DFT results

formula, space group, case, theory, remark, result, experimental value
L11 PtCu, -, -, PET-MAD-S 1.6 (machine-learned potential), -, mean atomic volume 13.6 Å3/atom, -
In₃Sb, No. 25, -, DFT-LDA, -, average DOS within approximately ±0.4 eV of the Fermi level 0.428 states/eV per atom, -
MnPdGe, P-62m, -, DFT (PBEsol), -, net magnetic moment μ 1.11 μB/atom, net moment 1.17 μB/atom (at 6 K)
Te₈Se, No. 5, -, DFT (PBEsol), -, a-axis lattice constant 7.395 Å; unit cell dimension b 4.298 Å; unit-cell edge length c 17.59 Å; D_calc 6.533 g/cc; ⟨dNN⟩ 2.831 Å; interaxial angle β in the conventional cell 90.18 °, -
MoSSe, P63mc, "sheet, 1 layer", r2SCAN meta-GGA, -, theoretical energy gap 1.77 eV, "MoSSe (P3m1): band gap 1.96 eV (film, 1 layer, 13 K, scanning tunnelling spectroscopy)"
rock-salt GaN, -, "(001) surface plane, 10.7 Å film", HSE06 hybrid DFT, -, ionization potential (IP) 5.30 eV, GaN (P63mc): ionisation energy 7.5 eV (p-type; sum of electron affinity and band gap)
GaAl2PAs2, Pm, "neutral P interstitial, 24-atom cell", PBE+D3(BJ), "doubtful: the moment doesn't fit the electron count, so bands are partly filled on this k-mesh", total spin moment per cell 0.619 μB; largest local magnetic moment (spin contribution) 0.079 μB, -
GeSi₃C, No. 1, "S incorporated on the C sublattice (next to 3 Ge and 1 Si), 1 in 6", DFT (PBEsol), -, substitution energy E_sub -0.57 eV, -
Sc₂AsPO₈, No. 119, -, MACE-MPA-0 (machine-learned potential), -, mean atomic volume 11.5 Å3/atom, -
Pt2GeSi, Pmc21, "(010) surface, 18.1 Å film", AM05, -, average DOS within approximately ±0.2 eV of the Fermi level 0.396 states/eV per atom, -
C40 NbSi₂, No. 181, "(0001) surface plane, 8.8 Å film", DFT (PBEsol), -, workfunction 4.05 eV, NbSi2 (P6222): work function 4.2 eV
In6AlP7, I-4m2, "neutral In vacancy (site 2 of 3), 28-atom cell, from the pure elements", PBE+D3, doubtful: it includes the strain energy of another functional's geometry, defect formation enthalpy ΔHf 3.69 eV, -
LiBGeO₄, No. 82, "(100) surface plane, 6.8 Å film", HSE06@PBE, -, theoretical energy gap 5.07 eV, -
hexagonal La2O3, P-3m1, "neutral La interstitial, 30-atom cell", DFT (PBE), "doubtful: the moment doesn't fit the electron count, so bands are partly filled on this k-mesh", total spin moment per cell 0.625 μB; largest local magnetic moment (spin contribution) 0.058 μB, -
ordered Ge₀.₅Sn₀.₅O₂, No. 14, -, rigid-ion Morse (force field), -, mean atomic volume 10.6 Å3/atom, -
WC-type NbN, -, "(11-20) surface plane, 7.3 Å film", DFT (PBEsol), -, average DOS within approximately ±0.2 eV of the Fermi level 0.570 states/eV per atom, -
ordered CdSe₀.₅Te₀.₅, No. 156, "(11-20) surface plane, 8.9 Å film", DFT (PBE), -, ionization potential (IP) 5.56 eV, -
SbGaSe₂Te, No. 12, "2D form, 2 layers", PBE+D3(BJ), -, cleavage energy 0.16 J/m2, -
Cd2AsBr, R3m, "sheet, 3 layers", PBE+D3(BJ), -, cleavage energy 0.30 J/m2, -
FeCoNi, No. 44, -, DFT (PBEsol), -, a-axis lattice constant 2.442 Å; unit cell dimension b 3.514 Å; unit-cell edge length c 7.451 Å; D_calc 9.010 g/cc; ⟨dNN⟩ 2.442 Å; minimum distance between any two atoms 2.442 Å, -
ordered Hf₀.₅Zr₀.₅Al₃, No. 63, -, PW91, doubtful: it includes the strain energy of another functional's geometry, "E_mix (ref. ZrAl₃ and HfAl₃, both Fmmm) 0.116 meV per atom", -
Nb₂CN, No. 6, -, DFT (PBEsol), -, average DOS within approximately ±0.4 eV of the Fermi level 0.388 states/eV per atom, -
In4GaAlN6, P3m1, "neutral In vacancy (site 3 of 4), 36-atom cell", DFT (PBE), -, total spin moment per cell 2.998 μB; largest local magnetic moment (spin contribution) 0.765 μB, -
Ga2Al2Se3S, P3m1, -, HSE06 hybrid DFT, -, theoretical widest band gap in the vicinity of the Fermi level 1.737 eV; theoretical occupied-unoccupied gap 1.737 eV, -
orthorhombic NiGe, No. 62, "(001) surface plane, 11.5 Å film", DFT (PBEsol), -, theoretical energy gap 0.00 eV, -
GaAl4P5, I-4, -, DFT (PBEsol), -, hole eff. mass (directional harmonic avg.) 0.309 m₀, -
CrTaO₄, No. 65, "neutral O vacancy (next to 2 Cr and 1 Ta), 24-atom cell, from the pure elements", DFT (PBEsol), -, defect formation enthalpy ΔHf 5.12 eV, -
ZnSnN₂, No. 160, -, DFT (PBE), -, a-axis lattice constant 3.425 Å; unit-cell edge length c 16.63 Å, -
ordered Cd₀.₅Zn₀.₅S, No. 160, "(11-20) surface plane, 6.0 Å film", DFT-LDA, doubtful: it includes the strain energy of another functional's geometry, surface formation energy 0.64 J/m2, -
In₃ScAl₂N₆, No. 157, "Hg incorporated on the In sublattice, 1 in 9", r2SCAN+rVV10, -, substitution energy E_sub 3.76 eV, -
AlCu, No. 166, "Pd incorporated on the Cu sublattice, 1 in 16", PET-OMat-S (machine-learned potential), -, substitution energy E_sub -1.22 eV, -
Ti₃MoCo₈, No. 115, -, DFT (PBEsol), -, net magnetic moment μ 0.22 μB/atom, -